First-principles data

* HfTaNb (P3m1): r²SCAN volume 19 Å³/atom
* face-centered cubic Au, ε_biax = +1.5% in the (111) plane: PET-OMAD-S (machine-learned potential) volume 17 Å³/atom; vs experimental value: unstrained Au (Fm-3m): volume = 16.96 Å³/atom (diffraction)
* Co₇Rh (Fm3̄m, #225), ε_biax = +4.5% in the (001) plane: PBEsol volume 11 Å³/atom
* NiPd₂CoFe₄ (I4/mmm, #139): r²SCAN volume 13 Å³/atom
* cubic ScF₃, -1% [110] uniaxial strain: MACE-MPA-0 (machine-learned potential) volume 17 Å³/atom; vs experimental value: unstrained ScF3 (Pm-3m): volume = 16.15 Å³/atom (300 K, diffraction)
* Sr4Al2Ge2AsP (Pm): MACE-MPA-0 (machine-learned potential) volume 29 Å³/atom
* HgCu₂SiSeTe₃ (Cm, #8), ε_biax = +1% in the (100) plane: PBEsol volume 26 Å³/atom
* PbCd2Te3 (C2/c): r²SCAN volume 30 Å³/atom
* Pd₂Ni₂GeSi (P4/mmm, #123): PBEsol volume 14 Å³/atom
* BaTiS4 (C2/c): MACE-MPA-0 (machine-learned potential) volume 28 Å³/atom
* C₂H₁₂Ga₂N₂ (P2₁/c, #14): rVV10 volume 9 Å³/atom
* In₂Li₃ (R3̄m, #166), ε_biax = +0.5% in the (0001) plane: PBEsol volume 19 Å³/atom; vs experimental value: unstrained In2Li3 (R-3m): volume = 19.18 Å³/atom (diffraction)
* SnInO₃ (P3̄1m, #162), ε_biax = -1.6% in the (0001) plane: r²SCAN+rVV10 volume 17 Å³/atom
* ZnHg₅Se₅Te (P3, #143): OFR2 volume 29 Å³/atom
* Sr2YScAu4Zn4 (C2/m): PBEsol volume 22 Å³/atom
* In₃Cu₄Ni₄Pd (P3m1, #156): r²SCAN+rVV10 volume 13 Å³/atom